- orthorhombic Ba4SSe3 in Cmmm, -2.4% (100) biaxial strain: PET-OMAD-S+D3(BJ) (machine-learned potential) volume per atom 32 Å³ per atom
- tetragonal CsKRb2Mg4As4 in I4mm: HSE06 hybrid DFT volume per atom 29 Å³ per atom
- cubic Zr-Pd-Ni-Al compound ZrPdNiAl in F-43m: HSEsol volume per atom 15 Å³ per atom
- Cu2SnS3 in Imm2: HSE06 hybrid DFT volume per atom 20 Å³ per atom; vs experiment: Cu2SnS3 (Cc): volume 20.06 Å³/atom (293 K, diffraction)
- tetragonal Zn4S3Se in P-4m2, under 16 GPa: PET-MAD-S 1.6 (machine-learned potential) volume per atom 17 Å³ per atom
- GeAsSe in Pnna, +2.25% uniaxial strain along [010]: rVV10 volume per atom 27 Å³ per atom; vs experiment: unstrained GeAsSe (Pnna): volume 24.94 Å³/atom (diffraction)
- rhombohedral YAuSTe in R-3m: HSE12 volume per atom 25 Å³ per atom
- triclinic AgGaCl3Br in P1, uniaxial strain ∥ [100]: +1%: HISS volume per atom 33 Å³ per atom
- trigonal Al2BPAs2 in P3m1: r2SCAN meta-GGA volume per atom 19 Å³ per atom
- monoclinic Cu2CdSiS2Te2 in C2, uniaxial strain ∥ [001]: +2%: DFT-LDA volume per atom 22 Å³ per atom
- monoclinic Hf3N4 (hafnium nitride) in C2/m: r2SCAN-L volume per atom 13 Å³ per atom; vs experiment: Hf3N4 (I-43d): volume 10.75 Å³/atom (diffraction)
- orthorhombic La2SSe2 in Immm: DFT (PBEsol) volume per atom 33 Å³ per atom
- SrO2 in Cmcm: PBEsol+D3 (remark: doubtful: it relaxed to a cell whose proportions differ from the given one's by over 8%) volume per atom 16 Å³ per atom; vs experiment: SrO2 (I4/mmm): volume 13.76 Å³/atom (diffraction)
- tetragonal MoO2: HSE06 hybrid DFT volume per atom 11 Å³ per atom; vs experiment: volume 11.02 Å³/atom (diffraction)
- tetragonal TaSi2C3 in I-4m2: SCAN volume per atom 12 Å³ per atom
- tetragonal Mg-Ir-Zn compound MgIrZn in I4mm: DFT-LDA volume per atom 14 Å³ per atom